HSE06 with spin-orbit coupling run on CdNa2Ge2Se6 (Cc, monoclinic), geometry: r2SCAN-rVV10 finished: theoretical electronic band gap = 2.39 eV
MS2 run on TlAsSe2 (P2_1/c, monoclinic) finished: theoretical electronic band gap = 1.20 eV
HSE06+D3 run on P-phase NaNbO3 (Pbcm) finished: theoretical electronic band gap = 3.95 eV; vs measured: band gap 3.48 eV
G0W0 from r2SCAN run on cubic SnMg2, at the r2SCAN geometry finished: theoretical electronic band gap = 0.45 eV; vs measured: band gap 0.21 eV (antifluorite, 298 K)
HSE06 hybrid DFT run on alpha-MgH2 (P42/mnm) finished: theoretical electronic band gap = 4.83 eV
HSEsol run on Pb5S2I6 (C2/m, monoclinic) finished: theoretical electronic band gap = 2.37 eV; vs measured: optical gap 2.0 eV (single crystal, 298 K, approximate value, reflectance)
HSE06, corrected for spin-orbit coupling run on Heusler SnHfRu2 (Fm-3m, cubic) finished: theoretical electronic band gap = 0.33 eV
PBEsol with ACBN0's U's run on α-TeO2 (P4_12_12, tetragonal), at the r2SCAN geometry finished: theoretical electronic band gap = 3.84 eV; vs measured: optical gap 3.69 eV (from a Tauc plot for an indirect gap, at room temperature, by diffuse reflectance, on a powder)
rev-vdW-DF2 run on In2La2BaS7 (Pbam, orthorhombic) finished: theoretical electronic band gap = 1.18 eV
r2SCANh run on ThO2 (Fm-3m) finished: theoretical electronic band gap = 5.82 eV; vs measured: band gap 5.5 eV (approximate)
mTASK run on pyrite-type RuS2 (Pa-3), on the r2SCAN structure finished: theoretical electronic band gap = 1.13 eV; vs measured: band gap 1.4 eV
QSGW run on K3B6O10Br (R3m, rhombohedral), at the r2SCAN geometry finished: theoretical electronic band gap = 9.61 eV
revPBE+D3 run on beta-AgI (P63mc) finished: theoretical electronic band gap = 1.51 eV; vs measured: band gap 2.8 eV
B3LYP run on EuO (Fm-3m) finished: theoretical electronic band gap = 0.69 eV; vs measured: band gap 1.12 eV (between 4f and 5d states)
PBEsol-1/2 run on CuBaTeF (P4/nmm, tetragonal), at the r2SCAN geometry finished: theoretical electronic band gap = 2.14 eV; vs measured: band gap 2.3 eV (P4/nmm, 298 K, bulk)
HSE06 hybrid DFT run on NbF5 (C2/m, monoclinic) (remark: it relaxed far from the starting structure) finished: theoretical electronic band gap = 7.20 eV
PBE0 run on SbSeI (Pnma, orthorhombic) finished: theoretical electronic band gap = 2.70 eV; vs measured: band gap 1.7 eV (powder, diffuse reflectance)
r2SCAN meta-GGA run on pyrite-type SiAs2 (Pa-3, cubic) finished: theoretical electronic band gap = 0.00 eV
HSE06 hybrid DFT run on ScPrO3 (Pnma, orthorhombic), at the r2SCAN geometry (remark: 4f levels left out) finished: theoretical electronic band gap = 6.09 eV; vs measured: band gap 4.74 eV
HISS run on Ba6Al4B14O33 (P-1, triclinic), at the r2SCAN geometry finished: theoretical electronic band gap = 7.17 eV
r2SCAN0 run on tetragonal TlS (I4/mcm, tetragonal) finished: theoretical electronic band gap = 2.28 eV; vs measured: band gap 0.9 eV
DD-r2SCANH run on Ga3Nd3Ge2O10S3 (P-62c, hexagonal), at the r2SCAN geometry (remark: 4f levels left out) finished: theoretical electronic band gap = 5.56 eV
B3LYP run on δ-MoN (P6_3mc, hexagonal) finished: theoretical electronic band gap = 0.00 eV; vs measured: band gap 0 eV (hexagonal, ordered, a metal, no gap)
DFT-LDA run on tetragonal BiOBr (P4/nmm, tetragonal) finished: theoretical electronic band gap = 2.03 eV; vs measured: band gap 2.7 eV